{"formula": "L12 PtAu3", "case": "V_Au^0 center, 32-atom cell", "xc": "r2SCAN", "density of states N(E) averaged over approximately EF ± 0.4 eV [states/eV per atom]": 0.446}
{"formula": "rhombohedral NaNdS2", "sg": "R-3m, No. 166", "xc": "r2SCAN", "largest single-site spin moment (m_max) [Bohr magnetons]": 3.002}
{"formula": "Be3B2O6", "sg": "P42/mnm", "measured": "Be3B2O6 (phase not stated): formation enthalpy = -3104 kJ/mol, or -2.925 eV/atom (single crystal, 298 K, reaction calorimetry)", "xc": "MACE-MPA-0 (machine-learned potential)", "ΔHf [eV per atom]": -2.49}
{"formula": "cubic Hf3NbN4", "sg": "Pm-3m, No. 221", "case": "Se_N center (next to 4 Hf and 2 Nb), 6.25% Se", "xc": "r2SCAN", "density of states N(E) averaged over approximately EF ± 0.4 eV [states/eV per atom]": 0.333}
{"formula": "portlandite CaH2O2", "case": "P_O center, 1 in 12", "xc": "PBE+D3(BJ)", "calculated maximum gap around the Fermi energy [eV]": 2.618, "calculated occupied-unoccupied gap [eV]": 0.000}
{"formula": "monoclinic TaNbS4", "sg": "Cm, No. 8", "xc": "PBE+D3(BJ)", "atomic volume [Å³/atom]": 18.6}
{"formula": "tetragonal PdNiGaAl", "sg": "P4mm, No. 99", "xc": "PBEsol", "lattice constant a [Å]": 2.942, "c lattice constant [Å]": 6.000, "crystal density [g/cm³]": 8.371, "mean nearest-neighbour distance [Å]": 2.523, "shortest interatomic distance [Å]": 2.488}
{"formula": "TiTaCN", "sg": "R3m", "xc": "r2SCAN", "density of states N(E) averaged over approximately EF ± 0.4 eV [states/eV per atom]": 0.324}
{"formula": "orthorhombic PtCu5 (010) surface", "sg": "Cmmm, No. 65", "case": "16.1 Å film", "xc": "r2SCAN", "remark": "doubtful: the k-mesh, or the interpolation on it, may be too coarse", "density of states N(E) averaged over approximately EF ± 0.2 eV [states/eV per atom]": 0.333}
{"formula": "ilmenite NiTiO3", "case": "Ni_i^0 center, 40-atom cell", "xc": "PBE", "largest host-atom relaxation distance [Å]": 0.272}
{"formula": "Al3N2As", "sg": "Imm2", "case": "neutral As vacancy, 30-atom cell", "xc": "PBE+D3(BJ)", "density of states N(E) averaged over approximately EF ± 0.4 eV [states/eV per atom]": 0.108}
{"formula": "4H-Ge (0001) surface", "case": "13.4 Å film, hydrogen-capped", "xc": "HSEsol", "ionization potential [eV]": 4.67}
{"formula": "orthorhombic PdNiSi2 (100) surface", "sg": "Pmn2_1, No. 31", "case": "8.5 Å film", "xc": "PBE", "electron work function [eV]": 4.70}
{"formula": "trigonal Lu2O3 (0001) surface", "sg": "P-3m1, No. 164", "case": "16.9 Å film", "measured": "Lu2O3 (Ia-3): electron affinity = 2 eV", "xc": "PBEsol", "electron affinity χ [eV]": 2.64}
{"formula": "tetragonal Sc3InN4 (110) surface", "sg": "P4/mmm, No. 123", "case": "6.8 Å film", "xc": "PBEsol", "electron affinity χ [eV]": 2.77}
{"formula": "orthorhombic Cs2PbCdBr3Cl3", "sg": "Pmmm, No. 47", "xc": "r2SCAN", "remark": "doubtful: the cell and its end members may not have kept one structure", "enthalpy of mixing ΔH_mix from the P4/mmm end members Cs2PbCdBr6 and Cs2PbCdCl6 [meV atom⁻¹]": -2.415}
{"formula": "Ga2Al3P2As3", "sg": "Cm", "xc": "PBEsol", "bulk modulus K [GPa]": 77}
{"formula": "trigonal CaCdSn", "sg": "P31m, No. 157", "case": "V_Cd^0 center, 27-atom cell", "xc": "LDA", "remark": "doubtful", "density of states N(E) averaged over approximately EF ± 0.4 eV [states/eV per atom]": 0.253}
{"formula": "cubic Cs2SiF6", "sg": "Fm-3m, No. 225", "measured": "volume = 19.52 Å³/atom (diffraction)", "xc": "PET-MAD-S 1.6 (machine-learned potential)", "atomic volume [Å³/atom]": 19.5}
{"formula": "orthorhombic Mn2FeGe (100) surface", "sg": "Ama2, No. 40", "case": "8.2 Å film", "xc": "PBEsol", "electron work function [eV]": 4.73}
{"formula": "trigonal InGaSb2", "sg": "P3m1, No. 156", "case": "V_Sb^0 center (site 1 of 6), 36-atom cell", "xc": "LDA", "average nearest-neighbor outward relaxation at the defect site [Å]": -0.718, "largest host-atom relaxation distance [Å]": 2.726}
{"formula": "monoclinic Ti5Nb", "sg": "Cm, No. 8", "xc": "r2SCAN", "atomic volume [Å³/atom]": 17.4}
{"formula": "orthorhombic SiGeO4 (100) surface", "sg": "Cmmm, No. 65", "case": "6.1 Å film", "xc": "PBE", "ionization potential [eV]": 8.16}
{"formula": "monoclinic HfSSe", "sg": "P2_1/m, No. 11", "case": "2D sheet, 3 layers", "xc": "PBE+D3(BJ)", "electron affinity χ [eV]": 5.13}